DFT results

Experimentally, Zr0.5Ti0.5O2 (alloy, Pbcn) has a band gap of 3.65 eV (diffuse reflectance at room temperature). ordered Zr₀.₅Ti₀.₅O₂ [F4̄3m] was studied in DFT-PBEsol, where its calculated VBM–CBM gap equals 3.9 eV. Within PBEsol+D3(BJ), AlGaInP₃ [Imm2] (cell parameters taken from InGaAlAs₃) is found to have a calculated VBM–CBM gap of 0.8 eV. In the lab, W0.5Mo0.5S2 (alloy, P63/mmc) at ambient pressure shows a band gap of 1.4 eV (photoluminescence at ambient conditions). ordered W₀.₅Mo₀.₅S₂ [P6̄m2] (0.5 GPa) was studied in HSE06@PBE, where its calculated VBM–CBM gap equals 1.3 eV. Within DFT (LDA), Li4Ga4SSe7 [P3m1] (on the lattice of In4Ga4SSe7) (remark: doubtful: the gap is so narrow that the bands may be crossed or inverted) is found to have a calculated VBM–CBM gap of 0.0 eV. Within GW (G0W0 from PBE), cubic perovskite calcium zirconium oxide (cell parameters taken from SrZrO₃) is found to have a calculated VBM–CBM gap of 4.8 eV. AlIn₂N₃ [P3m1] (biaxial ε∥ = +1%, (0001) plane) was studied in HSE06@PBE, where its calculated VBM–CBM gap equals 1.2 eV. Within DFT-PBEsol, HfZrSnO6 [P3m1] is found to have a calculated VBM–CBM gap of 2.5 eV. Within DFT-PBE, ScTaH2 [Pmmm] (-1.5% biaxial strain in the (001) plane) is found to have a calculated VBM–CBM gap of 0.0 eV.